cubic MgPb2TeO6 (+0.5% equibiaxial strain in (001)) was studied in HSE06@PBE, where its calculated band gap equals 3.86 eV.

Within rev-vdW-DF2, WMo3Se2Te6 (space group P3m1, no. 156) (remark: doubtful) is found to have a mean electron effective mass of 0.52 m_e.

Within LDA (VWN), ordered GaTe0.75S0.25 (space group P3m1, no. 156) is found to have a hole mass (harmonic mean over directions) of 0.286 m_e.

Within MACE-MPA-0 (machine-learned potential), Cs6OCl4 (space group R-3c, no. 167) (+2% equibiaxial strain in (0001)) is found to have an energy relative to the unstrained cell of 2.408 meV/atom and a mean in-plane stress, positive in tension of 0.460 GPa.

Within MACE-MPA-0 (machine-learned potential), Mn2CoCuSb2 (space group P-4m2, no. 115) is found to have a volume of 17.7 Å³/atom.

SnGeSeTe (space group P4mm, no. 99) was studied in DFT (r2SCAN), where its mean electron effective mass equals 0.21 m_e.

Ta2Cl (space group C2/m, no. 12) was studied in DFT (r2SCAN), where its lattice constant a equals 4.977 Å, its lattice constant b equals 3.369 Å, its lattice constant c equals 6.433 Å, its density equals 12.27 g/cm³, its mean distance to the nearest neighbour equals 2.609 Å and its β of the conventional cell equals 94.31 °.

Mn2PtPd5 (space group P4/mmm, no. 123) (-1.6% equibiaxial strain in (110)) was studied in PET-OMat-S (machine-learned potential), where its energy relative to the unstrained cell equals 6.241 meV/atom and its mean in-plane stress, positive in tension equals -4.229 GPa.

Within WC, AgSiF6 (space group P-1) is found to have a volume of 11.7 Å³/atom.

Within DFT (PBEsol), Cs2Tl2Br3Cl3 (space group Fmm2, no. 42) (-1.6% strain applied along the [010] axis) is found to have a volume of 35.6 Å³/atom.

Within MACE-MPA-0 (machine-learned potential), CrMoN2 (space group P-3m1, no. 164) is found to have an elastic constant C44 of 196.8 GPa, a Poisson's ratio (Hill average) of 0.298, a longitudinal speed of sound in a polycrystal of 9.189 km/s, a transverse speed of sound in a polycrystal of 4.927 km/s and an elastic Debye temperature of 780.0 K.

BC2N (space group Pmm2, no. 25) (-2.25% equibiaxial strain in (100)) was studied in DFT (PBE), where its lowest optical phonon at the zone centre (negative if imaginary) equals 707.1 cm⁻¹ and its mean electronic relative permittivity equals 5.641.

MnBi (space group P63/mmc, no. 194) was studied in revTPSS, where its density of states within about 0.2 eV of the Fermi level equals 0.447 states/eV per atom, its mean Fermi velocity equals 5.888 10⁵ m/s, its spin polarisation near the Fermi level equals 5.17 % and its largest spin moment on one atom equals 3.495 μB. Experimentally, MnBi (P63/mmc) has an ordered moment of 3.5 μB (single crystal, for Mn, 300 K, single-crystal neutron diffraction).

A 2D slab of Mo4SSeTe6 (in-plane εxx = εyy = +3%) was studied in DFT (PBEsol) (remark: doubtful), where its work function equals 4.86 eV.

Within DFT (r2SCAN), Cu2SnS3 (space group Cc) (+2.4% biaxial strain in the (001) plane) is found to have a volume of 20.6 Å³/atom. In experiments on unstrained Cu2SnS3 (Cc), the volume is 20.11 Å³/atom (diffraction).

Within GLLB-SC, ZnAl2ZrN4 (space group Pm) (at 9 GPa) is found to have a calculated smallest direct gap of 4.374 eV.

Within SCAN, TaNb5N6 (space group Cm, no. 8) (remark: doubtful: it includes the strain energy of another functional's geometry) is found to have a formation energy of -1.31 eV/atom.

Within PBE+D3(BJ), BiSb3Te6 (space group Cm, no. 8) (+3% equibiaxial strain in (100)) (remark: doubtful) is found to have a density of states within about 0.2 eV of the Fermi level of 0.052 states/eV per atom.

Within DFT (PBEsol), Co2Ni2PbGe (space group P3m1, no. 156) (under an applied pressure of 5 GPa) is found to have a volume of 12.6 Å³/atom.

B1 RbI was studied in DFT (LDA), where its mean electronic relative permittivity equals 3.040, its long-wavelength refractive index (mean over directions) equals 1.744 and its birefringence (extraordinary less ordinary index) equals 0.000. Measurements on it find an electronic permittivity of 2.6 and a refractive index of 1.64.

NbMoN2 (space group P63/mmc, no. 194) was studied in PET-OMAD-S (machine-learned potential), where its volume equals 10.2 Å³/atom.

Within MACE-MPA-0+D3(BJ) (machine-learned potential), alpha-quartz SiO2 is found to have a volume of 12.6 Å³/atom. Experimentally, it has a volume of 12.58 Å³/atom (diffraction).

Within DFT (PBE), Li2SbNbO6 (space group R-3) is found to have a volume of 11.0 Å³/atom.

ilmenite-type MnNiO3 (space group R-3) (-2.4% biaxial strain in the (11-20) plane) was studied in DFT (r2SCAN), where its net magnetic moment equals 0.20 μB/atom. When unstrained MnNiO3 (R-3) is measured, the saturation moment per atom is 0.088 μB (298 K, room temperature, not ground state).

Within SCAN, Heusler MnNi2Ge (under an applied pressure of 2.5 GPa) is found to have a net magnetic moment of 1.07 μB/atom.

SrCaSn2O6 (space group P4/mmm, no. 123) was studied in DFT (PBE) (remark: doubtful), where its hole mass (harmonic mean over directions) equals 1.082 m_e.

Within DFT (PBE), Co2AlCu (space group P-6m2, no. 187) is found to have a Drude plasma energy (along c) of 4.491 eV, a resistivity times mean free path, ρλ (mean over directions) of 12.18 10⁻¹⁶ Ω m², a resistivity times mean free path, ρλ (in the basal plane) of 11.83 10⁻¹⁶ Ω m² and a resistivity times mean free path, ρλ (along c) of 12.94 10⁻¹⁶ Ω m².

MgHgZn2O4 (space group P3m1, no. 156) (shear strain of +6.75% between the [0001] and [1-100] directions) was studied in DFT (LDA), where its energy relative to the unstrained cell equals 1.808 meV/atom and its shear stress equals 1.409 GPa.

CuZnTi2O6 (space group R3, no. 146) was studied in MACE-MPA-0 (machine-learned potential) (remark: without LO-TO splitting), where its highest zone-center phonon frequency equals 760 cm-1.

Within non-SCC DFTB (tight binding), 4H-SiC is found to have a volume of 10.5 Å³/atom. Measurements on SiC (R3m) find a volume of 10.33 Å³/atom (diffraction).

Within GFN1-xTB (tight binding), SbB7N8 (space group Imm2, no. 44) (in the unit cell of AlB7N8) is found to have a density of states within about 0.4 eV of the Fermi level of 0.138 states/eV per atom.

Within DFT (PBEsol), Li2TaNbO6 (space group C2, no. 5) is found to have a lattice constant a of 5.039 Å, a lattice constant b of 9.595 Å, a lattice constant c of 5.045 Å, a density of 5.350 g/cm³, a mean distance to the nearest neighbour of 1.979 Å and a β of the conventional cell of 102.4 °.